Simulation summary

| Crystal | Space group | Method | Polycrystalline shear modulus G [GPa] | Aggregate Young's modulus [GPa] | Isotropic Poisson's ratio | Elastic stiffness constant C11 [GPa] | Elastic stiffness constant C12 [GPa] | Elastic stiffness constant C13 [GPa] | measured |
|---|---|---|---|---|---|---|---|---|---|
| chalcopyrite copper indium telluride | - | rVV10 | 17.8 | 47.0 | 0.319 | 57.8 | 36.6 | 35.7 | Young's modulus = 64 GPa (chalcopyrite, ultrasound), Poisson's ratio = 0.313 |
| B2 nickel monoaluminide | Pm-3m, No. 221 | DFT-HSE06 | 82.5 | 213 | 0.293 | 234 | 140 | 140 | shear modulus = 71.5 GPa (B2, 298 K), Young's modulus = 206 GPa (B2), Poisson's ratio = 0.31 (CsCl type (B2)), C11 = 212 GPa, C12 = 135.4 GPa (single crystal) |
| CsH2PO4 | P21/m | vdW-DF3-opt2 | 11.8 | 30.8 | 0.304 | 90.7 | 14.9 | 11.1 | - |
| dicalcium nitride | R-3m, No. 166 | BLYP | 14.0 | 36.7 | 0.314 | 97.7 | 27.4 | 4.8 | - |
| rock-salt NaBr | Fm-3m | vdW-DF3-opt2 | 13.4 | 33.7 | 0.253 | 49.7 | 9.2 | 9.2 | shear modulus = 11 GPa (cubic, 293 K, polycrystal average from single-crystal data), Young's modulus = 29 GPa, Poisson's ratio = 0.254 (rock salt, 300 K, Hill average of single-crystal elastic constants, ultrasonic pulse), C11 = 40.12 GPa (NaCl structure, single crystal, 298 K, adiabatic, ultrasonic), C12 = 9.7 GPa (rock-salt, single crystal, 293 K) |
| dhcp lanthanum | - | r²SCAN+D3 | 13.5 | 34.0 | 0.255 | 42.9 | 18.1 | 9.4 | shear modulus = 14.9 GPa (dhcp), Young's modulus = 38 GPa (dhcp), Poisson's ratio = 0.28 (α, dhcp) |
| Bi5Ti3Cs | P6/mmm, No. 191 | rVV10 | 16.3 | 41.4 | 0.274 | 82.0 | 35.7 | 16.0 | - |
| AlB2-type CrB2 | P6/mmm | vdW-DF2 | 162 | 391 | 0.208 | 552 | 117 | 84.4 | shear modulus = 175 GPa (single crystal, 300 K, rectangular parallelepiped resonance), Young's modulus = 540 GPa, Poisson's ratio = 0.206 (single crystal, 300 K, rectangular parallelepiped resonance), C11 = 583.7 GPa (single crystal, 300 K, rectangular parallelepiped resonance), C12 = 117.3 GPa (single crystal, 300 K, rectangular parallelepiped resonance), C13 = 119.7 GPa (single crystal, 300 K, rectangular parallelepiped resonance) |